Computed values

With RPA@r²SCAN, we obtain for ordered Mg<sub>0.5</sub>Zn<sub>0.5</sub>S (space group R3m) an enthalpy of formation of -1.4 eV per atom.
Calculations on Ti<sub>3</sub>Ru (space group P4/mmm) with r²SCAN+SOC yield a theoretical band gap of 0.0 eV.
Calculations on ordered MgSe<sub>0.5</sub>Te<sub>0.5</sub> (space group R-3m) with LAK yield a hole effective mass (harmonic mean over directions) of 0.366 m_e.
With optB88-vdW, we obtain for W<sub>2</sub>CuPt (space group Pmmm) an average volume per atom of 15 A^3/atom.
Calculations on SrCu<sub>2</sub>SiS<sub>3</sub>Se (space group P1) ((001)-plane biaxial strain: -0.8%) with M08-HX yield a theoretical min. direct gap of 5.075 eV.
Calculations on Hg4S3Se (space group I4/mmm) (on the lattice of Cd4S3Se) with r²SCAN yield an average nearest-neighbor distance of 2.730 angstrom and an average nearest-neighbor distance at the 6-coordinate Hg site of 2.757 angstrom.
Calculations on Mg<sub>2</sub>SnGeN<sub>4</sub> (space group Pmn2<sub>1</sub>) with LDA yield a theoretical min. direct gap of 1.558 eV.
Calculations on Pt4Se3S5 (space group Pm) with rev-vdW-DF2 (remark: doubtful) yield an effective mass of electrons of 0.25 m_e.
With GGA-PBEsol, we obtain for La<sub>2</sub>PtCuP<sub>2</sub> (space group P-6m2) a lowest zone-centre optic mode frequency (negative when imaginary) of -106.7 cm^-1.
With GGA-PBEsol, we obtain for SrAl2Bi2 (space group P63/mmc) a bulk modulus B of 41 GPa.
As measured, unstrained Li2O (antifluorite, Fm-3m) has a highest zone-centre phonon of 520 cm⁻¹ (powder, Raman spectroscopy). With GGA-PBEsol, we obtain for alpha-Li<sub>2</sub>O ((110)-plane biaxial strain: -1.5%) (remark: without LO-TO splitting) a top zone-centre optical mode of 562 cm^-1.
Calculations on WV<sub>4</sub> (space group P-1) with GGA-PBEsol yield an average volume per atom of 13 A^3/atom.
Calculations on Ga<sub>3</sub>Al<sub>2</sub>BAs<sub>6</sub> (space group P3m1) with HSE yield an enthalpy of formation of -0.3 eV per atom.
With MACE-MPA-0 (machine-learned potential), we obtain for MgCdZn<sub>5</sub>S<sub>7</sub> (space group R3m) an enthalpy of formation of -0.9 eV per atom.
With DD-r²SCANH, we obtain for AlNbO<sub>4</sub> (space group F-43m) (pressurized to 4 GPa) a theoretical band gap of 9.3 eV.
When Ca2Si (PbCl2 type, Pnma) is measured, the density is 2.17 g/cm³. Calculations on Ca2Si (space group Fm-3m) with r²SCAN yield a density of 1.959 g cm⁻³, an average nearest-neighbor distance of 3.100 angstrom, a lattice parameter along the a axis of 7.160 angstrom and an average nearest-neighbor distance at the 4-coordinate Ca site of 3.100 angstrom.